Computed values

In the lab, SiO2 (P42/mnm) shows an optical gap of 8.75 eV (single crystal, 290 K, optical absorption threshold). According to HSE06@PBE, rutile-type silicon(IV) oxide has a calculated E_g (direct) of 7.514 eV.

According to SevenNet-l3i5 (machine-learned potential), the (101̄0) face of trigonal Al5 Ga1 N6 (space group No. 157) (thickness t = 9.4 Å) has a surface energy of 2.22 J m⁻².

In experiments on CaAs3 (P-1), the volume is 22.86 Å³/atom (diffraction). At the PET-OMAD-S (machine-learned potential) level, CaAs3 (space group C2/m) shows a volume per atom of 22.2 Å^3/atom.

At the GGA-PBEsol level, monoclinic ordered Zr₃Co₂Ge₀.₅Si₂.₅ (space group No. 8) shows an a of 9.901 Å, a cell parameter along the b axis of 3.829 Å and a cell length c of 12.93 Å.

At the TPSS level, a neutral V(Nb) center in C15 NbCr₂ (space group No. 227) (24-atom cell, Cr-rich growth conditions) (remark: doubtful: it includes the strain energy of another functional's geometry) shows a ΔE_f of 4.51 eV.

At the DFT-LDA level, the (1 1 0) face of tetragonal C1 N1 Ti1 Zr1 (space group No. 123) (thickness t = 9.0 Å) shows a workfunction of 3.54 eV.

According to GGA-PBEsol, a Si(Bi) center in hexagonal Bi1 N2 S1 Ta1 (space group No. 187) (1/6 substitution) has a substitution energy E_sub of -3.02 eV.

According to r²SCAN, trigonal ordered In₀.₅Al₀.₅N (space group No. 156) has an a of 3.309 Å and a cell length c of 5.457 Å.

At the GGA-PBE level, the (101̄1) face of hexagonal In2 Na1 (space group No. 191) (thickness t = 8.3 Å) shows a density of states within about 0.2 eV of the Fermi energy of 0.508 states/eV per atom.

At the RPBE level, a neutral As(Al) center (next to 4 As) in tetragonal Al3 As2 P1 (space group No. 119) (simulation box of 54 atoms) shows a calculated maximum gap around the Fermi energy of 0.374 eV and a calculated energy gap between occupied and unoccupied states of 0.152 eV.

According to HSE, the (112̄0) face of w-indium mononitride (thickness t = 8.8 Å) has an ionization energy of 5.91 eV.

According to GGA-PBE, a neutral V(Al) center in α-calcium pentafluoroaluminate (simulation box of 28 atoms) has a mean outward relaxation of the nearest neighbours around the defect of 0.084 Å and a largest displacement of a host atom of 0.494 Å.